Within WC, Fe3Ir in P63/mmc is found to have a DOS near E_F (about ±0.4 eV) of 1.290 states/eV per atom.
Fe2CuCo2NiCdGa in Pmm2 (superlattice with 3/3 periodicity) was studied in DFT-PBEsol, where its DOS near E_F (about ±0.4 eV) equals 0.722 states/eV per atom, its spin polarization near E_F equals -47.50 % and its maximum local spin moment equals 2.805 μB.
HfTiZr2Ta4Ge4 in P4mm (superlattice with 1/1 periodicity) was studied in vdW-DF2, where its DOS near E_F (about ±0.4 eV) equals 0.549 states/eV per atom.
Within DFT-PBEsol, lanthanum orthoferrite in Pm-3m is found to have a DOS near E_F (about ±0.4 eV) of 0.522 states/eV per atom, a spin polarization near E_F of -65.65 % and a maximum local spin moment of 2.423 μB. Measurements on LaFeO3 (orthorhombic perovskite, Pnma) find an ordered moment of 3.9 μB (for Fe).